DFT results

CrVO4-type VInO4 by SOGGA11-X -> computed direct band gap 7.027 eV
pyrite-type SiN2 by N12 -> low-frequency dielectric constant 11
L12 Pd3Ti, -1.5% uniaxial strain along [111] by r2SCAN -> strain energy per atom 3.159 meV atom⁻¹, uniaxial stress (tension positive) -4.643 GPa
PbFCl-type SrFI by evGW0@r²SCAN -> computed E_gap 7.1 eV
Ga2SeTe2 (#9), -1.5% biaxial strain in the (010) plane by evGW0@r²SCAN -> computed E_gap 2.2 eV [lab value: unstrained Ga2SeTe2 (defect zincblende, vacancies without long-range order, F-43m): band gap 1.27 eV (optical transmission and reflectance)]
Na2MgZnAs2 (sodium magnesium zinc arsenide) (#115) by PBEsol -> computed direct band gap 0.513 eV
intermetallic TaVW2 (#44) by r2SCAN -> ρ 15.84 g cm⁻³, ⟨dNN⟩ 2.706 Å, cell parameter a 3.159 Å, lattice parameter b 4.447 Å, c-axis lattice parameter 8.949 Å, ⟨d⟩ from the V site to its 14 NNs 2.915 Å
Ti2CuAg3 (P-6m2) by EAM (force field) -> polycrystalline shear modulus in the Voigt-Reuss-Hill approximation 28.27 GPa, modulus of elasticity (Hill average) 78.45 GPa, frequency of the highest optical mode at Γ in the computed cell 293.8 cm^-1, mixing energy relative to TiCu2 and TiAg2 in the P6/mmm structure 25.42 meV atom⁻¹, isotropic Poisson ratio (VRH) 0.387, aggregate compressional wave velocity VP 4.422 km/s
intermetallic ZrAuIn (#216) by MN12-SX -> computed E_gap 0.9 eV
Al3RhGa2 (Immm) by optB86b-vdW -> computed E_gap 0.0 eV
Ga2In2SeS3 (#6) by HSE06 -> computed E_gap 1.4 eV
intermetallic MoCr7 (#139), +2% biaxial strain in the (001) plane, other dimensions held by MACE-MPA-0 (machine-learned potential) -> strain energy per atom 17.69 meV atom⁻¹, average of the two in-plane principal stresses (tension taken as positive) 10.95 GPa
La2Rh4NiPdB2 (I4/mmm) by PBEsol -> aggregate compressional wave velocity VP 5.119 km/s, S-wave velocity of the polycrystalline material 2.480 km/s, Debye temperature from elastic constants 337.1 K
BaPdGe3 (I4mm), -1% uniaxial strain along [110] by SevenNet-l3i5 (machine-learned potential) -> mean atomic volume 22 A^3/atom
intermetallic Ti3Mg5 (#47), on the lattice of Ti3In5 by PBEsol -> total magnetic moment per atom 0.2 Bohr magnetons per atom
SrTiSb (I4/mmm) by HSE06 -> mean atomic volume 28 A^3/atom
Mg3Te2S (#9) by r²SCAN+D4 -> mean high-frequency relative permittivity 4.699, orientationally averaged refractive index in the long-wavelength limit 2.168
L10 NiPt (P4/mmm) by PBEsol -> mean atomic volume 13 A^3/atom
Cu2CaSiS4 (#121), -0.8% uniaxial strain along [100] by LDA -> lowest q = 0 optical phonon frequency ν_opt (minus sign if imaginary) 53.32 cm^-1
TaRuAs (tantalum ruthenium arsenide) (#216), +3% biaxial strain in the (111) plane by PBEsol+DMFT -> largest long-lived d-shell local moment in the paramagnetic state 0.044 μ_B, largest instantaneous d-shell moment m_inst 1.459 μ_B
CV2 (#164) by LDA -> lowest q = 0 optical phonon frequency ν_opt (minus sign if imaginary) 223.3 cm^-1
Sb2Se2Te (#12) by r²SCAN+rVV10 -> computed E_gap 0.5 eV
intermetallic RhCu (#38) by AM05 -> mean atomic volume 13 A^3/atom
intermetallic VPd2Pt (#123) by PBEsol -> aggregate compressional wave velocity VP 5.297 km/s, S-wave velocity of the polycrystalline material 2.822 km/s, Debye temperature from elastic constants 387.4 K
intermetallic La2YNi2 (#65) by BEEF-vdW -> mean atomic volume 25 A^3/atom
GaAl2N3 (gallium aluminum nitride) (#119), -4.5% uniaxial strain along [001] by PBEsol -> mean atomic volume 11 A^3/atom
Ni2Nb2GeSi (#99) by r²SCAN-L -> E_form -0.5 eV per atom
intermetallic VMoIrAu (#47) by HSE06 -> E_form -0.1 eV per atom
AlGaInSbP4 (#6) by GFN1-xTB (tight binding) -> mean atomic volume 22 A^3/atom
intermetallic WCu (#194) by HISS -> near-Fermi-level density of states (DOS, window half-width ≈ 0.2 eV) 0.707 states/eV per atom, average vF 3.463 10⁵ m/s
tetragonal SrC2 (#139), -2.4% biaxial strain in the (110) plane by r2SCAN -> mean atomic volume 18 A^3/atom [lab value: unstrained SrC2 (I4/mmm): volume 19.09 Å³/atom (diffraction)]
Ir2YLaB2N2 (#99) by PET-OMat-S (machine-learned potential) -> C44 85.80 GPa, isotropic Poisson ratio (VRH) 0.304, aggregate compressional wave velocity VP 5.611 km/s, S-wave velocity of the polycrystalline material 2.976 km/s, Debye temperature from elastic constants 413.3 K